DFT results

Calculations on ScCuS₂ (R3̄m) with LDA (remark: without LO-TO splitting) yield a highest Γ-point phonon frequency of 462 1/cm.
Calculations on SrCaAgSb (F-43m) with B3PW91 (remark: doubtful) yield a computed electronic band gap of 0.6 eV.
With PET-OMAD-S (machine-learned potential), we obtain for TiMo₃B₄ (Pmm2) a mean atomic volume of 10 A^3/atom.
With GW (G0W0 from HSE06), we obtain for Ruddlesden-Popper Ba2SnO4 (I4/mmm) (-0.5% uniaxial strain along [001]) a computed electronic band gap of 5.1 eV.
With r²SCAN, we obtain for SrMgZnAl (F4̄3m) (under 1.5 GPa pressure) a D(E) averaged from about 0.2 eV below to about 0.2 eV above EF of 0.304 states/eV per atom and an average electron speed at the Fermi level of 9.341 10⁵ m/s.
With DSH, we obtain for GaAl3P2Sb2 (P-4m2) a computed electronic band gap of 1.6 eV.
With PET-OMAD-S (machine-learned potential), we obtain for Mg2ZrTi (P4mm) a single-crystal elastic constant C11 of 113.5 GPa, a single-crystal elastic constant C12 of 3.60 GPa, a single-crystal elastic constant C13 of 42.02 GPa, a single-crystal elastic constant C33 of 70.99 GPa and a single-crystal elastic constant C44 of 46.61 GPa.
With EAM (force field), we obtain for fcc Pd (-0.8% (110) biaxial strain) a mean atomic volume of 15 A^3/atom. Experiment gives unstrained Pd (Fm-3m) a volume of 14.75 Å³/atom (diffraction).